Simulation summary

hexagonal ScNi6AsP3 (space group P-6m2), uniaxial strain ∥ [0001]: -2.4%; PBE; mean transverse normal strain: 0.849 %
orthorhombic GaBN2 (space group Pmm2); LDA (remark: doubtful: it includes the strain energy of another functional's geometry); formation energy from the elements: -0.67 eV/atom
half-Heusler MgPtSb; LDA; computed band gap: 0.00 eV
monoclinic SiGe (space group Pm), uniaxial strain ∥ [001]: -3%; PBEsol (remark: without LO-TO splitting); highest-frequency Γ mode without LO–TO splitting: 481 cm-1; vs experiment: Si0.5Ge0.5 (diamond-type random alloy, Fd-3m): highest zone-centre phonon 490 cm⁻¹ (film, 300 K, Raman scattering)
trigonal Li2RhInO4 (space group P-3m1); HSE06; computed band gap: 2.03 eV
tetragonal YScSi (space group I4/mmm); PET-OMat-S (machine-learned potential); lowest Γ-point phonon frequency excluding acoustic modes (imaginary reported as negative): 112.4 cm-1
hübnerite (MnWO4), +4.5% (100) biaxial strain; PBEsol; atomic volume: 11.8 A^3/atom; vs experiment: unstrained MnWO4 (P2/c): volume 11.50 Å³/atom (diffraction)
tetragonal Ba2TiNbO6 (space group P4/mmm), uniaxial strain ∥ [100]: +2%; PBEsol; total DOS at the Fermi energy: 0.216 states/eV per atom
trigonal LiAgSn2 (space group P-3m1), at a pressure of 2 GPa; PBE; N(E) within ~0.2 eV of EF: 0.380 states/eV per atom; average vF: 9.868 10⁵ m/s
monoclinic Li4SiGeO6 (space group Cm), uniaxial strain ∥ [001]: -2.4%; PBEsol; directional harmonic mean hole mass ⟨1/mh*⟩⁻¹: 2.257 m0; energy relative to the unstrained structure: 2.092 meV per atom; σ_uniaxial (tensile > 0): -2.401 GPa
MnFe2Pd3Ni6 (space group Pmm2); PBEsol; magnetic moment: 1.20 Bohr magnetons per atom
trigonal PbSi4C4Sn (space group P3m1), same cell size and shape as GeSi4C4Sn; PBEsol; N(E) within ~0.2 eV of EF: 0.236 states/eV per atom
hexagonal Ga2ScN3 (space group P63mc), uniaxial strain ∥ [11-20]: +0.8%; PBE; mean transverse normal strain: -0.223 %
orthorhombic ScInN2 (space group Cmmm); PET-OMat-S (machine-learned potential); bulk modulus K: 178 GPa
CdF2, sheet; LDA (remark: doubtful); directional harmonic mean hole mass ⟨1/mh*⟩⁻¹: 1.740 m0
RbC8 (space group Fddd), at 8 GPa; r²SCAN; atomic volume: 11.9 A^3/atom
tetragonal NbP (space group I41md); WC; formation energy from the elements: -1.09 eV/atom
tetragonal AuInSn2 (space group P4mm), +1.5% (001) biaxial strain; PBEsol (remark: doubtful: the k-mesh, or the interpolation on it, may be too coarse); N(E) within ~0.2 eV of EF: 0.428 states/eV per atom; average vF: 8.363 10⁵ m/s
cubic Ba2InReO6 (space group Fm-3m); LDA; computed band gap: 0.00 eV
Al3V3N8 (space group P-6), +0.8% uniaxial strain along [1-100]; MACE-MPA-0 (machine-learned potential); energy relative to the unstrained structure: 0.249 meV per atom; σ_uniaxial (tensile > 0): 0.809 GPa
L12 Pt3Sn (space group Pm-3m), -2.25% biaxial strain in the (110) plane, other dimensions held; PBEsol; lowest Γ-point phonon frequency excluding acoustic modes (imaginary reported as negative): 98.51 cm-1
monoclinic Hf2WMoN4 (space group C2/m), uniaxial strain ∥ [010]: +2.4%; PET-OMat-S (machine-learned potential); atomic volume: 11.1 A^3/atom
tetragonal PtNiGa2 (space group P4/mmm); PET-OMat-S (machine-learned potential) (remark: without LO-TO splitting); highest-frequency Γ mode without LO–TO splitting: 212 cm-1
NaZnSb (space group P4/nmm); PBEsol; atomic volume: 23.8 A^3/atom; vs experiment: volume 24.61 Å³/atom (diffraction)